Computed values

## ThCr2Si2-type Co₂Si₂Sr, (116)-oriented surface, NSP calculation
DFT (PBEsol) results
work function: 3.51 eV

## Mn₅Si₁₆V₃ [C2/m], (102̄)-oriented surface
DFT (r2SCAN) results
work function: 4.24 eV

## La4YON4 [I4/m], (310) surface
r2SCAN+rVV10 results
work function: 1.80 eV

## Cs₆Pt₅ [R3̄], (022̄1)-oriented surface
DFT (r2SCAN) results
work function: 1.48 eV

## B₁₂V₅ [C2/m], (100)-oriented surface
DFT (r2SCAN) results
work function: 4.83 eV

## TaC [P63/mmc], (10-10) surface
DFT (r2SCAN) results
work function: 3.86 eV
expt.: TaC (Fm-3m): work function 4.38 eV

## LiRu₄Ta₃ [I4/mmm], (116)-oriented surface
DFT (r2SCAN) results
work function: 4.17 eV

## BaMg₂Si₂ [I4/mmm], (116)-oriented surface
DFT (r2SCAN) results
work function: 3.43 eV

## NiPt₂Si₆ [Immm], (031)-oriented surface, NSP calculation
DFT (r2SCAN) results
work function: 4.55 eV

## TiGe2 [Cmcm], (131) surface
DFT (PBEsol) results
work function: 4.45 eV

## MoAlSi [P3212], (11-22) surface
DFT (r2SCAN) results
work function: 4.54 eV

## TaNi [P4/nmm], (110) surface, no spin
DFT (r2SCAN) results
work function: 4.67 eV